Calculations on YCu4Zn2 (I4/mmm) with PET-OMAD-S (machine-learned potential) yield a volume of 14.2 Å³ per atom.
With MACE-MPA-0 (machine-learned potential), we obtain for AlPtCa (Pbcm, orthorhombic) a volume of 21.1 Å³ per atom. Experimentally, AlPtCa (Pnma) has a volume of 19.82 Å³/atom (293 K, diffraction).
With GGA-PBEsol, we obtain for Sn5NiY3 (P-62m, hexagonal) a volume of 23.6 Å³ per atom.
Calculations on rh-indium sesquioxide with GGA-PBEsol yield a volume of 12.8 Å³ per atom. In the lab, it shows a volume of 12.61 Å³/atom (diffraction).
Calculations on Ni9PtCo2 (P-3m1, trigonal) with GGA-PBEsol yield a volume of 10.9 Å³ per atom.
With HSE, we obtain for ScZrFeGe2 (C2/m) a volume of 16.7 Å³ per atom.
With r²SCAN, we obtain for InGa2ScO6 (C2/c, monoclinic) a volume of 12.1 Å³ per atom.
With GGA-PBEsol, we obtain for Ni6Rh3Co5Pt2 (C2, monoclinic) a volume of 11.8 Å³ per atom.
Calculations on CoPt5Ni4 (P4/mmm) with EAM (force field) yield a volume of 12.7 Å³ per atom.
Calculations on magnesium selenide (P3121, trigonal) with GGA-PBEsol yield a volume of 20.2 Å³ per atom.
With GGA-PBEsol, we obtain for EuMg2 (P63/mmc, hexagonal) a volume of 27.9 Å³ per atom. As measured, it has a volume of 30.59 Å³/atom (diffraction).
With rigid-ion Morse (force field), we obtain for Zn6SiGe2O12 (P1, triclinic) a volume of 12.9 Å³ per atom.
Calculations on Cu4ZrMg3 (R-3m, rhombohedral) with GGA-PBEsol yield a volume of 15.5 Å³ per atom.
With GGA-PBEsol, we obtain for ZnMg2O3 (P4/nmm, tetragonal) a volume of 9.5 Å³ per atom.
Calculations on Zr2Ag3 (I4/mmm) with GGA-PBEsol yield a volume of 19.0 Å³ per atom.
Calculations on VHf2Ge2 (P4/mbm, tetragonal) with GGA-PBEsol yield a volume of 16.8 Å³ per atom.
With GGA-PBEsol, we obtain for CdMg5Hg2Te8 (Pm, monoclinic) a volume of 33.8 Å³ per atom.
Calculations on RhAu3Cu4 (C2/m) with GGA-PBEsol (remark: doubtful: it relaxed to a cell whose proportions differ from the given one's by over 8%) yield a volume of 13.7 Å³ per atom.
With GGA-PBEsol, we obtain for Pd4PtMg (Cmmm, orthorhombic) a volume of 14.8 Å³ per atom.
Calculations on IrPdYb (Imma, orthorhombic) with SevenNet-l3i5 (machine-learned potential) yield a volume of 18.2 Å³ per atom.
With SevenNet-l3i5 (machine-learned potential), we obtain for uranium(V,VI) oxide (P-31m, trigonal) a volume of 13.8 Å³ per atom. When it is measured, the volume is 15.12 Å³/atom (diffraction).
Calculations on Pd3VTi4 (P4/mmm, tetragonal) with GGA-PBEsol yield a volume of 15.0 Å³ per atom.
With GGA-PBEsol, we obtain for SrCa3Se4 (Imma) a volume of 26.6 Å³ per atom.
Calculations on Si2GeC2 (Cm, monoclinic) with r²SCAN yield a volume of 12.3 Å³ per atom.